{"formula": "orthorhombic K2GdBr5", "sg": "#62", "xc": "PBEsol ΔSCF, scaled to measurement", "estimated energy of the first Ce³⁺ 4f–5d absorption band [eV]": 3.58}
{"formula": "Cs2PdSi5Se4S8", "sg": "I4/mcm", "xc": "r2SCAN", "bulk modulus B [GPa]": 12}
{"formula": "triclinic NaV2O5", "sg": "#2", "xc": "r2SCAN", "crystal density [g/cm3]": 3.30, "cohesion energy [eV per atom]": 5.64, "measured": "NaV2O5 (α', Pmn21): density 3.47 g/cm³ (X-ray density from lattice constants)"}
{"formula": "Mn(NO3)2", "sg": "Pa-3", "xc": "r²SCAN+rVV10", "volume [Å3/atom]": 12.1, "measured": "volume 11.85 Å³/atom (diffraction)"}
{"formula": "trigonal Y2TeO6", "sg": "#150", "xc": "HSE06", "theoretical Eg [eV]": 5.29}
{"formula": "cubic Li26YAu27", "sg": "#221", "xc": "r2SCAN", "shear elastic modulus [GPa]": 15, "modulus of elasticity in tension [GPa]": 41}
{"formula": "monoclinic Mg15V2O18", "sg": "#5", "xc": "r²SCAN+U", "volume [Å3/atom]": 9.5}
{"formula": "monoclinic Lu6Y6Ni2CuGa3Ge6", "sg": "#6", "case": "(101) slab", "xc": "RPBE", "remark": "on the second side of (101), next to Lu and Ni", "dissociation barrier of adsorbed N2 (RPBE) [eV]": 0.55}